Relaxed structures from a DFT study of Cu on Ga's site in GaAs (F-43m)

They can include metastable forms and reference structures, such as a clean host or a free molecule. Learned potentials proposed many of the starting structures, and made any amorphous part.

A periodic cell (As27CuGa26, charge -1, net moment 1 μB), relaxed in HSE06:
54
Lattice="-8.502 0 8.502 0 8.502 8.502 -8.502 8.502 0" pbc="T T T"
Cu -8.496 8.493 0.005
Ga -2.797 0.003 2.798
Ga -5.665 2.833 2.835
As -7.077 7.09 4.23
As -9.907 9.927 4.239
As -4.253 4.262 4.251
Ga -5.705 0.002 5.703
Ga -2.839 2.833 5.663
Ga -5.675 5.684 5.673
Ga -8.497 8.498 5.655
As -7.082 4.238 7.082
As -9.916 7.088 7.089
As -4.23 7.091 7.076
As -12.767 9.927 7.096
As -7.082 9.919 7.083
As -9.924 12.753 7.079
Ga -8.501 5.655 8.501
Ga -11.35 8.499 8.507
Ga -5.656 8.498 8.497
Ga -14.201 11.324 8.55
Ga -8.502 11.343 8.502
Ga -11.324 14.182 8.521
As -9.92 4.241 9.921
As -12.773 7.09 9.927
As -7.088 7.088 9.919
As -15.646 9.87 9.865
As -9.921 9.919 9.922
As -4.237 9.926 9.907
As -12.754 12.752 9.921
As -7.081 12.756 9.924
As -9.868 15.589 9.869
Ga -11.332 5.683 11.329
Ga -14.201 8.566 11.305
Ga -16.956 11.327 11.306
Ga -11.346 11.337 11.35
Ga -14.167 14.171 11.338
Ga -8.527 14.181 11.325
Ga -8.507 8.499 11.351
As -9.927 7.088 12.771
As -12.751 9.904 12.756
As -7.095 9.929 12.767
As -15.584 12.753 12.751
As -9.916 12.751 12.758
As -12.75 15.596 12.755
Ga -11.301 8.565 14.202
Ga -14.156 11.338 14.16
Ga -8.552 11.32 14.204
Ga -16.982 14.18 14.179
Ga -11.336 14.167 14.17
As -9.854 9.861 15.65
As -12.747 12.751 15.591
As -15.64 15.588 15.635
Ga -11.3 11.32 16.956
Ga -14.183 14.182 16.981

A periodic cell (As27CuGa26, charge -2), relaxed in HSE06:
54
Lattice="-8.502 0 8.502 0 8.502 8.502 -8.502 8.502 0" pbc="T T T"
As -7.086 7.09 4.223
As -9.923 9.925 4.236
As -4.254 4.267 4.253
Ga -8.502 8.502 5.649
Ga -5.679 5.691 5.675
Ga -11.329 11.345 5.673
As -7.079 4.234 7.08
As -9.919 7.085 7.085
As -4.226 7.089 7.086
As -12.767 9.927 7.078
As -7.084 9.921 7.085
As -9.918 12.782 7.086
Ga -8.5 5.649 8.5
Ga -11.354 8.504 8.501
Ga -5.651 8.501 8.502
Ga -8.502 11.356 8.502
Cu -8.498 16.98 8.505
Ga -14.202 11.303 8.552
Ga -11.309 14.201 8.563
As -15.656 9.868 9.849
As -9.921 4.238 9.923
As -12.777 7.089 9.918
As -7.085 7.084 9.922
As -9.918 9.92 9.921
As -4.237 9.925 9.924
As -12.756 12.745 9.91
As -7.086 12.784 9.918
As -9.882 15.646 9.879
Ga -11.33 5.687 11.328
Ga -14.21 8.57 11.293
Ga -16.954 11.304 11.302
Ga -5.676 11.344 11.327
Ga -14.165 14.152 11.341
Ga -8.566 14.202 11.306
Ga -11.317 16.955 11.316
Ga -8.501 8.504 11.358
Ga -11.348 11.338 11.353
As -15.597 12.746 12.75
As -9.918 7.086 12.778
As -12.75 9.895 12.756
As -7.077 9.928 12.77
As -9.904 12.743 12.76
As -12.751 15.58 12.754
Ga -11.292 8.567 14.213
Ga -14.154 11.339 14.157
Ga -8.555 11.298 14.208
Ga -11.339 14.149 14.166
Ga -16.943 14.202 14.199
Ga -14.189 16.955 14.189
As -12.745 12.743 15.601
As -15.625 15.646 15.626
As -9.845 9.86 15.665
Ga -14.197 14.201 16.941
Ga -11.3 11.301 16.955

A periodic cell (As27CuGa26, charge +2), relaxed in HSE06:
54
Lattice="-8.502 0 8.502 0 8.502 8.502 -8.502 8.502 0" pbc="T T T"
Ga -5.675 2.871 2.828
Ga -8.495 5.721 2.833
Ga -2.827 5.657 2.833
Ga -8.518 11.303 2.824
Ga -2.866 0.05 2.861
Ga -5.629 8.501 2.871
As -4.252 4.249 4.254
As -7.077 7.081 4.272
As -9.92 9.91 4.278
Ga -5.642 0.049 5.636
Ga -2.827 2.873 5.672
Ga -11.323 5.666 5.68
Ga -5.674 5.658 5.675
Ga -8.498 8.503 5.685
Ga -5.683 11.344 5.685
As -7.101 4.211 7.088
As -9.911 7.071 7.092
As -4.272 7.089 7.076
As -12.725 9.91 7.082
As -7.096 9.921 7.097
As -9.91 12.778 7.093
Cu -8.498 0.029 8.502
Ga -5.68 2.8 8.476
Ga -14.172 5.722 8.515
Ga -8.502 5.657 8.501
Ga -2.826 5.73 8.479
Ga -11.318 8.505 8.505
Ga -5.685 8.505 8.503
Ga -2.827 11.304 8.501
Ga -8.498 11.366 8.505
As -9.912 4.213 9.906
As -12.726 7.08 9.927
As -7.097 7.073 9.911
As -15.575 9.783 9.936
As -9.905 9.921 9.908
As -4.273 9.914 9.917
As -12.753 12.736 9.921
As -7.088 12.78 9.916
As -9.912 15.661 9.929
Ga -5.684 5.669 11.318
Ga -8.502 8.508 11.324
Ga -11.317 11.343 11.321
As -9.928 7.088 12.735
As -7.085 9.918 12.733
As -9.918 12.742 12.749
As -12.751 9.945 12.753
As -15.583 12.74 12.754
As -12.753 15.54 12.753
Ga -11.36 8.522 14.147
Ga -8.516 5.727 14.174
Ga -8.516 11.3 14.179
As -9.912 9.786 15.595
As -12.753 12.74 15.585
As -15.577 15.657 15.594

A periodic cell (As27CuGa26, net moment 2 μB), relaxed in HSE06:
54
Lattice="-8.502 0 8.502 0 8.502 8.502 -8.502 8.502 0" pbc="T T T"
Ga -2.838 0.028 2.836
Ga -5.673 2.851 2.83
Ga -8.511 5.697 2.832
As -4.251 4.257 4.25
As -7.076 7.086 4.256
As -9.916 9.923 4.262
Ga -5.667 0.027 5.663
Ga -2.83 2.856 5.671
Ga -11.331 5.66 5.674
Ga -5.675 5.664 5.676
Ga -8.498 8.499 5.671
As -7.094 4.225 7.084
As -9.913 7.079 7.09
As -4.255 7.091 7.075
As -12.741 9.922 7.088
As -7.088 9.924 7.09
As -9.914 12.773 7.088
Cu -8.502 0.013 8.502
Ga -8.503 5.649 8.502
Ga -14.174 5.699 8.497
Ga -2.824 5.707 8.501
Ga -11.332 8.499 8.507
Ga -5.67 8.5 8.501
Ga -14.191 11.307 8.508
Ga -8.5 11.353 8.505
As -9.919 4.224 9.912
As -12.746 7.086 9.929
As -7.091 7.079 9.914
As -15.601 9.828 9.907
As -9.914 9.923 9.917
As -4.257 9.926 9.913
As -12.753 12.746 9.916
As -7.085 12.774 9.919
As -9.897 15.63 9.915
Ga -11.327 5.664 11.33
Ga -5.675 5.662 11.329
Ga -14.16 8.524 11.346
Ga -8.503 8.5 11.335
Ga -16.992 11.307 11.316
Ga -11.333 11.341 11.336
As -7.092 9.928 12.748
As -9.928 7.092 12.751
As -12.751 9.928 12.754
As -15.589 12.747 12.753
As -9.915 12.75 12.753
As -12.753 15.57 12.753
Ga -8.497 5.706 14.177
Ga -11.335 8.537 14.171
Ga -14.169 11.34 14.172
Ga -8.538 11.304 14.19
As -9.891 9.83 15.612
As -12.752 12.748 15.591
As -15.592 15.63 15.607
Ga -11.315 11.304 16.973

A periodic cell (As27CuGa26), relaxed in HSE06:
54
Lattice="-8.502 0 8.502 0 8.502 8.502 -8.502 8.502 0" pbc="T T T"
Cu -8.497 8.499 0.004
Ga -2.79 0.038 2.792
Ga -5.66 2.828 2.841
As -7.08 7.085 4.24
As -9.893 9.92 4.242
As -4.251 4.249 4.25
Ga -5.713 0.037 5.708
Ga -2.844 2.828 5.66
Ga -11.334 5.683 5.672
Ga -5.669 5.683 5.67
Ga -8.492 8.499 5.667
As -7.082 4.237 7.082
As -9.911 7.085 7.092
As -4.237 7.087 7.08
As -12.765 9.916 7.111
As -7.083 9.925 7.085
As -9.931 12.736 7.072
Ga -8.502 5.655 8.502
Ga -11.338 8.498 8.512
Ga -5.665 8.5 8.492
Ga -8.502 11.348 8.502
Ga -11.326 14.182 8.507
Ga -14.203 11.334 8.551
As -9.921 4.237 9.924
As -12.767 7.088 9.924
As -7.092 7.086 9.912
As -15.647 9.849 9.865
As -9.92 9.924 9.921
As -4.239 9.919 9.894
As -7.074 12.739 9.931
As -12.76 12.754 9.926
As -9.866 15.565 9.868
Ga -11.336 5.683 11.333
Ga -5.667 5.688 11.334
Ga -8.512 8.499 11.338
Ga -14.197 8.562 11.313
Ga -16.951 11.337 11.306
Ga -11.343 11.346 11.346
Ga -8.512 14.18 11.33
As -15.577 12.754 12.746
As -9.924 7.085 12.764
As -12.751 9.908 12.754
As -7.111 9.921 12.762
As -9.921 12.755 12.762
As -12.75 15.601 12.755
Ga -11.308 8.562 14.195
Ga -14.158 11.345 14.164
Ga -8.555 11.332 14.204
Ga -16.995 14.179 14.173
As -9.852 9.84 15.648
As -12.743 12.755 15.587
As -15.644 15.565 15.634
Ga -11.299 11.33 16.954
Ga -14.182 14.183 16.996

A periodic cell (As27CuGa26, charge +2), relaxed in DD-RSH-CAM:
54
Lattice="-8.502 0 8.502 0 8.502 8.502 -8.502 8.502 0" pbc="T T T"
Ga -5.676 2.872 2.828
Ga -8.497 5.721 2.832
Ga -2.826 5.655 2.832
Ga -8.516 11.303 2.822
Ga -2.868 0.048 2.863
As -4.252 4.249 4.254
As -7.075 7.08 4.272
As -9.921 9.913 4.278
Ga -5.64 0.047 5.634
Ga -2.826 2.874 5.673
Ga -11.322 5.664 5.681
Ga -5.675 5.656 5.676
Ga -8.498 8.503 5.683
Ga -5.684 11.345 5.686
As -7.102 4.21 7.087
As -9.911 7.071 7.093
As -4.273 7.089 7.073
As -12.724 9.912 7.081
As -7.096 9.919 7.098
As -9.91 12.78 7.093
Cu -8.495 0.019 8.506
Ga -5.681 2.8 8.477
Ga -14.172 5.722 8.513
Ga -8.502 5.655 8.501
Ga -2.827 5.73 8.479
Ga -11.319 8.504 8.505
Ga -5.683 8.505 8.503
Ga -2.824 11.301 8.498
Ga -8.498 11.367 8.506
As -9.913 4.212 9.906
As -12.726 7.079 9.929
As -7.098 7.073 9.91
As -15.572 9.795 9.938
As -9.905 9.92 9.908
As -4.273 9.916 9.918
As -12.754 12.736 9.919
As -7.088 12.782 9.916
As -9.922 15.655 9.936
Ga -5.685 5.668 11.317
Ga -8.502 8.508 11.326
Ga -11.316 11.345 11.319
Ga -14.134 8.504 11.371
As -9.93 7.088 12.735
As -7.085 9.921 12.734
As -9.916 12.742 12.749
As -12.751 9.948 12.753
As -15.586 12.74 12.754
As -12.753 15.536 12.753
Ga -11.358 8.526 14.15
Ga -8.515 5.728 14.174
Ga -8.519 11.298 14.182
As -9.912 9.791 15.597
As -12.752 12.739 15.587
As -15.569 15.652 15.585

A periodic cell (As27CuGa26, charge +1, net moment 1 μB), relaxed in DD-RSH-CAM with forces of up to 0.17 eV/Å left:
54
Lattice="-8.502 0 8.502 0 8.502 8.502 -8.502 8.502 0" pbc="T T T"
Ga -2.855 0.055 2.835
Ga -2.829 5.643 2.817
Ga -8.519 5.693 2.833
As -4.26 4.235 4.242
As -7.08 7.068 4.255
As -9.921 9.916 4.261
Ga -5.669 0.055 5.648
Ga -2.831 2.858 5.672
Ga -5.688 5.643 5.673
Ga -8.503 8.493 5.665
As -7.11 4.198 7.079
As -9.92 7.07 7.085
As -4.271 7.074 7.061
As -12.744 9.915 7.083
As -7.095 9.915 7.079
As -9.918 12.771 7.085
Ga -8.511 5.643 8.495
Ga -14.175 5.694 8.491
Ga -2.841 5.704 8.495
Ga -11.34 8.493 8.502
Ga -5.68 8.494 8.487
Cu -0.004 8.5 8.499
Ga -14.205 11.298 8.509
Ga -8.509 11.346 8.496
As -9.924 4.198 9.898
As -12.749 7.068 9.925
As -7.103 7.072 9.903
As -15.589 9.808 9.92
As -9.926 9.915 9.91
As -4.273 9.919 9.898
As -12.772 12.734 9.903
As -7.1 12.77 9.906
As -9.948 15.593 9.947
Ga -5.686 5.669 11.318
Ga -8.518 8.494 11.325
Ga -16.992 11.298 11.304
Ga -11.345 11.343 11.325
Ga -5.689 11.354 11.317
Ga -14.156 8.506 11.352
As -9.943 7.074 12.736
As -12.762 9.923 12.744
As -7.107 9.921 12.732
As -15.602 12.735 12.736
As -9.927 12.738 12.75
As -12.764 15.568 12.743
Ga -11.359 8.524 14.148
Ga -8.506 5.703 14.161
Ga -14.181 11.342 14.163
Ga -8.561 11.298 14.184
Ga -11.34 14.172 14.169
As -9.922 9.81 15.583
As -12.756 12.737 15.581
As -15.56 15.591 15.557
Ga -11.322 11.298 16.953

A periodic cell (As27CuGa26), relaxed in DD-RSH-CAM:
54
Lattice="-8.502 0 8.502 0 8.502 8.502 -8.502 8.502 0" pbc="T T T"
Ga -2.801 0.024 2.785
As -4.261 4.239 4.242
As -7.081 7.078 4.227
As -9.904 9.918 4.229
Ga -8.5 8.492 5.65
Ga -5.721 0.023 5.699
Ga -2.852 2.82 5.653
Ga -5.68 5.674 5.662
Ga -0.005 5.668 5.661
As -7.093 4.227 7.074
As -9.922 7.083 7.083
As -4.244 7.079 7.063
As -12.779 9.915 7.1
As -7.087 9.91 7.072
As -9.935 12.726 7.069
Ga -8.511 5.651 8.494
Ga -2.835 5.671 8.496
Ga -11.357 8.491 8.504
Ga -5.666 8.492 8.484
Ga -14.214 11.329 8.547
Ga -8.511 11.327 8.494
Ga -5.688 14.173 8.486
Cu -8.506 16.968 8.497
As -9.93 4.227 9.914
As -12.782 7.08 9.923
As -7.1 7.082 9.906
As -15.661 9.843 9.852
As -9.935 9.909 9.917
As -4.244 9.917 9.888
As -12.764 12.747 9.919
As -7.088 12.73 9.918
As -9.885 15.552 9.87
Ga -11.346 5.674 11.322
Ga -5.676 5.679 11.327
Ga -8.522 8.492 11.338
Ga -14.211 8.564 11.3
Ga -16.958 11.332 11.295
Ga -11.357 11.333 11.342
Ga -5.673 11.323 11.332
Ga -8.52 14.17 11.325
As -12.76 9.891 12.747
As -15.586 12.747 12.743
As -12.76 15.594 12.747
As -9.943 7.077 12.758
As -7.118 9.919 12.759
As -9.935 12.745 12.75
Ga -11.312 8.562 14.192
Ga -14.164 11.333 14.151
Ga -8.569 11.326 14.198
Ga -11.344 14.178 14.165
As -9.858 9.834 15.644
As -12.757 12.746 15.575
As -15.644 15.551 15.615
Ga -11.306 11.324 16.941
